crystal & symmetry & system & experiment & theory & result \\
\hline
AgPS & Pnma & - & - & HSE06 hybrid DFT & calculated lowest direct bandgap 1.05 eV; calculated band gap including spin-orbit coupling 0.88 eV \\
Ba$_2$YInSe$_5$ & Cmc2$_1$ & - & volume 29.37 Å³/atom (153 K, diffraction) & r²SCANh & atomic volume 30.4 Å3/atom \\
Cs$_2$Mg$_3$SnP$_4$ & Ibam & (001) surface & - & r2SCAN meta-GGA & surface energy σ 0.26 J m⁻² \\
Sr$_7$CaMn$_4$Fe$_4$O$_{24}$ & R3m & - & - & r²SCAN+U & bulk elastic modulus 160 GPa \\